DFT results

formula	symmetry	case	functional	average volume per atom [Å3/atom]	experiment
Cd4HfSnO8	P2/m	-1% biaxial strain in the (010) plane	MACE-MPA-0 (machine-learned potential)	13.1	-
tetragonal Fe7Co3Pd3Ni	P4mm, #99	+1.2% biaxial strain in the (001) plane	MACE-MPA-0 (machine-learned potential)	12.8	-
monoclinic PtNiGeSi	Pm, #6	-	SCAN	13.9	-
monoclinic NbWSi4	C2/m, #12	+0.75% uniaxial strain along [010]	PET-OMAD-S (machine-learned potential)	13.9	-
tetragonal K2TaNbO6	P4/mmm, #123	at 8 GPa	PET-MAD-S 1.6+D3(BJ) (machine-learned potential)	12.1	-
tetragonal NaZnSb	P4/nmm, #129	-	DFT (PBE)	25.0	volume 24.61 Å³/atom (diffraction)
In2GaAlO6	P-6m2	+0.5% biaxial strain in the (0001) plane	DFT (PBE)	11.7	-
trigonal NiRu2	P-3m1, #164	-	DFT (LDA)	12.3	-
hexagonal InAlGe	P63/mmc, #194	at 6 GPa	SevenNet-l3i5 (machine-learned potential)	19.0	-
rutile SnO2	-	-	DFT (PBEsol)	12.2	volume 11.91 Å³/atom (diffraction)
corundum-type Ti2O3	R-3c	-	DFT (LDA)	9.9	volume 10.44 Å³/atom (diffraction)
monoclinic BaHfGe2Cl	Cc, #9	-2.4% uniaxial strain along [100]	DFT (r2SCAN)	26.2	-